{"formula": "orthorhombic aluminum hafnium titanium oxide (Al₄HfTiO₁₀)", "sg": "Amm2, #38", "xc": "PBEsol", "remark": "doubtful: the cell and its end members may not have kept one structure", "energy of mixing from Al2TiO5 and Al2HfO5 in the Cmcm structure [meV/atom]": 2.564}
{"formula": "CsLiMnTe2", "sg": "I-4m2", "xc": "LC-ωPBE", "remark": "not the ground state", "calculated band gap [eV]": 6.56}
{"formula": "monoclinic Hg₅MgSe₂Te₄", "sg": "Cm, #8", "case": "at 2 GPa", "xc": "HISS", "calculated band gap [eV]": 0.66}
{"formula": "cubic cesium sodium cadmium fluoride (Cs₂NaCdF₆)", "sg": "Fm-3m, #225", "case": "+3.6% biaxial strain in the (001) plane", "xc": "WC", "density of states within about 0.2 eV of the Fermi level [states/eV per atom]": 0.865}
{"formula": "rhombohedral ordered CaTe₀.₂₅Se₀.₇₅", "sg": "R-3m, #166", "xc": "PET-MAD-S 1.6+D3(BJ) (machine-learned potential)", "elastic constant C44 [GPa]": 41.35, "Poisson's ratio (Hill average)": 0.226, "longitudinal speed of sound in a polycrystal [km/s]": 4.824, "transverse speed of sound in a polycrystal [km/s]": 2.872, "elastic Debye temperature [K]": 315.0}
{"formula": "rhombohedral yttrium tungsten oxide (Y₆WO₁₂)", "sg": "R-3, #148", "case": "+2.4% uniaxial strain along [0001]", "xc": "PET-MAD-S 1.6 (machine-learned potential)", "volume [Å³/atom]": 13.7, "observed": "unstrained Y6WO12 (R-3): volume = 13.48 Å³/atom (diffraction)"}
{"formula": "tetragonal GeMoN₄Na₂", "sg": "I-4, #82", "case": "-1.6% uniaxial strain along [001]", "xc": "PBEsol", "remark": "without LO-TO splitting", "highest zone-center phonon frequency [cm-1]": 960}
{"formula": "LiHfRhSn", "sg": "F-43m", "xc": "LDA", "volume [Å³/atom]": 15.8}
{"formula": "Y2LiSi2", "sg": "P4/mbm", "xc": "PBEsol", "phonon-limited resistivity at 300 K [μΩ cm]": 48.5}
{"formula": "hcp Ag", "sg": "P6₃/mmc, #194", "xc": "PET-OMat-S (machine-learned potential)", "lowest optical phonon at the zone centre (negative if imaginary) [cm⁻¹]": 66.63}
{"formula": "gallium nitride (GaN)", "case": "-2% biaxial strain in the (10-10) plane", "xc": "GFN1-xTB (tight binding)", "energy relative to the unstrained cell [meV/atom]": 6.701, "mean in-plane stress, positive in tension [GPa]": -4.236}
{"formula": "tetragonal intermetallic LaNiAl₃", "sg": "I-4m2, #119", "case": "on the lattice of LaNiGa3", "xc": "HSE06", "lowest optical phonon at the zone centre (negative if imaginary) [cm⁻¹]": 48.52}
{"formula": "tetragonal AsCa₂HgN", "sg": "P4/mmm, #123", "xc": "rVV10", "volume [Å³/atom]": 21.2}
{"formula": "orthorhombic ordered MoSn₁.₅Ge₀.₅", "sg": "Fmm2, #42", "xc": "BEEF-vdW", "formation energy [eV/atom]": 0.09}
{"formula": "rhombohedral lanthanum iron zinc oxide (La₂FeZnO₆)", "sg": "R-3, #148", "xc": "PBEsol", "remark": "without LO-TO splitting", "highest zone-center phonon frequency [cm-1]": 682}
{"formula": "rhombohedral CGe₃", "sg": "R3m, #160", "case": "-2.25% uniaxial strain along [11-20], other dimensions held", "xc": "PBEsol", "mean Fermi velocity [10⁵ m/s]": 4.434, "Drude plasma energy (mean over directions) [eV]": 2.996, "resistivity times mean free path, ρλ (mean over directions) [10⁻¹⁶ Ω m²]": 32.13, "energy relative to the unstrained cell [meV/atom]": 3.859, "uniaxial stress, positive in tension [GPa]": -3.201}
{"formula": "rhombohedral Ga₄InP₂Sb₃", "sg": "R3m, #160", "case": "at 1 GPa", "xc": "MVS", "calculated band gap [eV]": 0.38}
{"formula": "monoclinic Al₃C₂NTi₆", "sg": "Cm, #8", "xc": "PBEsol", "bulk modulus [GPa]": 149}
{"formula": "triclinic S₂Se₃TeZn₆", "sg": "P1, #1", "case": "-1.5% uniaxial strain along [001]", "xc": "r²SCAN", "static dielectric constant": 9.5}
{"formula": "zinc telluride (ZnTe)", "case": "+4.5% shear strain between [001] and [110]", "xc": "bond-order (force field)", "energy relative to the unstrained cell [meV/atom]": 4.527, "shear stress [GPa]": 1.163}
{"formula": "rhombohedral Ge₂S₃", "sg": "R-3m, #166", "xc": "HSE06", "calculated band gap [eV]": 0.00}
{"formula": "trigonal Pb₅S₅SeSn", "sg": "P3m1, #156", "xc": "PET-MAD-S 1.6 (machine-learned potential)", "formation energy [eV/atom]": -0.66}
{"formula": "tetragonal AsBe₂CaP", "sg": "I4mm, #107", "case": "on the lattice of SrBe2PAs", "xc": "HSE06", "calculated smallest direct gap [eV]": 1.501}
{"formula": "gallium antimonide (GaSb)", "xc": "r²SCAN", "remark": "without LO-TO splitting", "highest zone-center phonon frequency [cm-1]": 223, "observed": "highest zone-centre phonon = 226 cm⁻¹ (by Raman scattering, on a bulk sample)"}